First-principles data

Calculations on neutral antisite S on the Sn sublattice (S_Sn) (next to 3 S and 3 Se) in a sheet of PtSn2S3Se3 (27-atom supercell) with HSE06@PBE yield a computed widest gap near the Fermi level of 1.739 eV and a computed gap between filled and empty levels of 1.739 eV.

Calculations on a neutral C vacancy (site 3 of 5) in SnSi4C5 (Cm) (30-atom cell) with PBE (remark: doubtful: the moment doesn't fit the electron count, so bands are partly filled on this k-mesh) yield a computed widest gap near the Fermi level of 0.986 eV and a computed gap between filled and empty levels of 0.000 eV.

With r2SCAN, we obtain for C substituting for N (C_N) in willemite-II trisilicon tetranitride (x_C = 6.25%) a computed widest gap near the Fermi level of 2.411 eV and a computed gap between filled and empty levels of 1.658 eV. When undoped Si3N4 (amorphous) is measured, the band gap is 5.0 eV (298 K).

With LDA, we obtain for the neutral O vacancy (V_O) (next to 2 Ge) in GeSiN2O (#8) (30-atom supercell) a computed widest gap near the Fermi level of 3.220 eV and a computed gap between filled and empty levels of 3.220 eV.

With HSE06@PBE, we obtain for Zn2SiO4 (I-42d) a computed widest gap near the Fermi level of 4.711 eV and a computed gap between filled and empty levels of 4.711 eV. Measurements on Zn2SiO4 (willemite, R-3) find a band gap of 5.4 eV.

Calculations on Ti substituting for V in BVS4 (I-4) (1 in 5) with PBEsol (remark: doubtful: the moment doesn't fit the electron count, so bands are partly filled on this k-mesh) yield a computed widest gap near the Fermi level of 0.532 eV and a computed gap between filled and empty levels of 0.000 eV.

With mBJ, we obtain for C substituting for N (C_N) (site 8 of 8) in ordered Sn1.5GeSi0.5N4 (#6) (x_C = 12.5%) (remark: doubtful) a computed widest gap near the Fermi level of 1.291 eV.

With HSE06, we obtain for Ir substituting for Ru (Ir_Ru) in marcasite-type ruthenium diarsenide (1 out of 8) a computed widest gap near the Fermi level of 0.731 eV and a computed gap between filled and empty levels of 0.000 eV. In experiments on undoped RuAs2 (Pnnm), the band gap is 0.69 eV (powder, temperature-dependent resistivity).